Simulation summary

At the r²SCAN+rVV10 level, monoclinic Tl2MnSe2 (thallium manganese selenide) (C2/m) shows a volumetric mass density of 7.37 g/cm³, a formation energy ΔEcp relative to the most competing phases of 13 meV/atom and a cohesive energy of 3.33 eV per atom.
In experiments on Mg3As2 (phase not stated), the density is 3.15 g/cm³ (298 K). At the r²SCAN+rVV10 level, trigonal trimagnesium diarsenide shows a volumetric mass density of 3.52 g/cm³, a formation energy ΔEcp relative to the most competing phases of 20 meV/atom and a cohesive energy of 3.07 eV per atom.
At the r²SCAN+rVV10 level, monoclinic As4 Br1 Na1 O6 (C2/m) shows a total magnetic moment per atom of 0.00 μB per atom.
At the r²SCAN+rVV10 level, orthorhombic KNi4Se4 (potassium nickel selenide) (Cmmm) shows a formation energy from the elements of -0.46 eV per atom.
As measured, Ge1 O5 Pb3 (P21) has a volume of 16.69 Å³/atom (diffraction). According to r²SCAN+rVV10, triclinic Ge1 O5 Pb3 (P1) has an atomic volume of 16.6 Å³/atom.
At the DFT (r2SCAN) level, tetragonal BaVN2 (barium vanadium nitride) (P4/nmm) shows a volumetric mass density of 5.80 g/cm³.
At the DFT (PBE) level, tetragonal Mg2PdH (magnesium palladium hydride) (I4/mcm) shows an atomic volume of 14.7 Å³/atom.
At the r²SCAN+U level, orthorhombic Ba4MnO5 (barium manganese oxide) (Pmmn) shows a volumetric mass density of 5.90 g/cm³.
At the DFT (r2SCAN) level, KCaLaF6 (P-6) shows a total magnetic moment per atom of 0.00 μB per atom.
Experiment gives Cs1 O6 Se2 Y1 (Pa-3) a volume of 17.10 Å³/atom (298 K, diffraction). According to DFT (PBE), hexagonal Cs1 O6 Se2 Y1 (P6_3mc) has an atomic volume of 22.1 Å³/atom.
At the DFT (r2SCAN) level, rhombohedral nickel(III) fluoride (R-3) shows an energy advantage of parallel spin alignment over the best alternative arrangement of 12 meV per magnetic atom.
According to DFT (r2SCAN), monoclinic B1 Be2 F2 Li1 O3 (P2_1) has an atomic volume of 10.4 Å³/atom.
At the DFT (r2SCAN) level, Zn2AuGaO4 (R3m) shows a lowest intraband plasma frequency over all polarization directions of 0.55 eV, a largest principal plasma frequency of 2.38 eV, an rms electron velocity at the Fermi level of 2.52 10⁵ m/s, a ρλ of 44.5 10⁻¹⁶ Ω m², a ρ × λ (best axis) of 30.2 10⁻¹⁶ Ω m² and a resistivity–mean free path product along the least favorable axis of 860.2 10⁻¹⁶ Ω m².
At the r²SCAN+rVV10 level, TaSCl3 (P2/c) shows an atomic volume of 24.2 Å³/atom.
According to DFT (r2SCAN), monoclinic MnTcO4 (manganese technetium oxide) (P2/c) has a largest atomic magnetic moment of 2.43 Bohr magnetons and a spontaneous magnetization of 0.00 T.
According to DFT (r2SCAN), cubic Pd2Be6B (palladium beryllium boride) (Fm-3m) has a total magnetic moment per atom of 0.00 μB per atom.
At the DFT (r2SCAN) level, tetragonal EuCr2Si2 (europium chromium silicide) (I4/mmm) shows an incompressibility of 80 GPa.
According to r²SCAN+rVV10, tetragonal Rb2Na3TlSe4 (rubidium sodium thallium selenide) (P4_2/mcm) has an atomic volume of 30.6 Å³/atom.
As measured, TlGaSe2 (I4/mcm) has a density of 6.72 g/cm³ (TlSe type, high-pressure form II, directly measured density). At the DFT (r2SCAN) level, tetragonal thallium gallium selenide (I4/mcm) shows a volumetric mass density of 6.72 g/cm³, a formation energy ΔEcp relative to the most competing phases of 13 meV/atom and a cohesive energy of 3.18 eV per atom.
According to DFT (r2SCAN), tetragonal TiCoH4 (titanium cobalt hydride) (P4/nmm) has a largest atomic magnetic moment of 1.21 Bohr magnetons, a spontaneous magnetization of 0.00 T, a magnitude of the spin polarization at the Fermi level of 0.0 % and an energy advantage of parallel spin alignment over the best alternative arrangement of -56 meV per magnetic atom.
According to DFT (r2SCAN), tetragonal LiIrGe4 (lithium iridium germanide) (I4/mcm) has a total magnetic moment per atom of 0.00 μB per atom.
At the r²SCAN+rVV10 level, Si2B15O13S9 (P-1) shows a total magnetic moment per atom of 0.00 μB per atom.
At the r²SCAN+rVV10 level, triclinic Na2Li5F7 (sodium lithium fluoride) (P-1) shows an incompressibility of 39 GPa.
At the DFT (r2SCAN) level, La2ZrZn9 (R3m) (remark: the magnetic order is undecided) shows a total magnetic moment per atom of 0.00 μB per atom.